compound; space group; system; method; computed minimum vertical band gap [eV]; expt.
PtSnTe; Pca2_1; -; HSEsol; 0.372; -
InAl3P2As2; Cm; (010)-oriented surface, film thickness 10.0 Å; N12-SX; 1.875; -
Ti2PdS6; P-1; -; HSE06+D3; 1.322; -
BeCdSe2; Pna2_1; (100)-oriented surface, film thickness 13.5 Å; HSE06; 2.881; -
KNaPH; P3m1; (11-20)-oriented surface, film thickness 14.9 Å; HISS; 1.942; -
AsP; P2_1/m; 2D sheet, 2-layer; vdW-DF2; 1.239; bulk P0.5As0.5 (alloy, Cmce): band gap = 0.26 eV (absorption edge from polarised infrared reflection)
Ga2SSeTe; Cm; (010) surface, 5.8 Å film; HSE06; 2.720; -
Cu2CdSiS4; I-42m; -; WC; 0.915; Cu2CdSiS4 (orthorhombic, Pmn21): band gap = 2.45 eV
HgInPSe; R3m; (11-20)-oriented surface, film thickness 6.3 Å; r2SCAN+SOC; 1.326; -
Ga5P2As2Sb; C2; -; LDA; 0.709; -
Hf3ZrS8; R-3m; sheet, 2 layers; HSE06+D3; 1.938; -
W3MoS4Te4; Cm; -; GLLB-SC; 1.640; -